First-principles data

formula; symmetry; system; functional; remark; result; expt.
W4C3; R-3m; -; DFT-HSE06; -; enthalpy of formation 0.21 eV per atom; -
Sc2YAlN4; Cmm2; -; DFT-PBEsol; doubtful: it relaxed to a cell whose proportions differ from the given one's by over 8%; mean atomic volume 11.5 Å3/atom; -
MgTiN2; R-3m; -; B1WC; -; calculated energy gap 1.39 eV; -
ruthenium triiodide; P6_3/mcm; -; r2SCAN+rVV10; -; calculated energy gap 0.00 eV; -
BaGa2B2O7; Cmcm; (001)-plane biaxial strain: -1.5%; DFT-HSE06; -; "lattice constant a 11.62 Å; b-axis lattice constant 8.570 Å; unit-cell parameter c 5.905 Å; D_calc 4.638 g/cm3; mean distance to the closest neighbouring atom 1.629 Å; minimum distance from Ba to its nearest neighbors 2.689 Å"; BaGa2B2O7 (Cmcm): a = 11.743, b = 8.708, c = 5.804 Å (X-ray powder diffraction, on the paper's own axes)
Hf2Pt2Co2ZnGa; P-4m2; at 4.5 GPa; DFT-PBEsol; -; "average DOS within approximately ±0.2 eV of the Fermi level 0.650 states/eV per atom; degree of spin polarisation around E_F -20.82 %; maximum site-projected spin moment 0.903 μ_B"; -
silver tetracyanoborate; P-43m; pressurized to 1.5 GPa; WC; doubtful; harmonic mean of the directional hole effective masses 3.637 mₑ; -
calcite-type iron(III) borate; R-3c; uniaxially strained by -1% along [0001]; DFT-r2SCAN; -; magnetic moment per atom 0.00 μ_B/atom; -
ZnAl2SnN4; Pm; -; DFT-PBEsol; -; CBM effective mass 0.17 mₑ; -
ScHf3C2Te2; P-3m1; P-3m1 order with 17% unlike pairs; DFT-r2SCAN; -; mean atomic volume 17.7 Å3/atom; -
ordered Zr0.5Ti0.5GeO4; I-4; (001)-plane biaxial strain: +1.2%; DFT-HSE06; -; "lattice constant a 4.827 Å; unit-cell parameter c 10.30 Å; D_calc 5.707 g/cm3; mean distance to the closest neighbouring atom 1.828 Å; minimum distance from Zr to its nearest neighbors 2.119 Å; distance from zirconium to the furthest atom in its first coordination sphere 2.266 Å"; -
WNi4; I4/m; -; vdW-DF3-opt2; -; average DOS within approximately ±0.2 eV of the Fermi level 0.923 states/eV per atom; -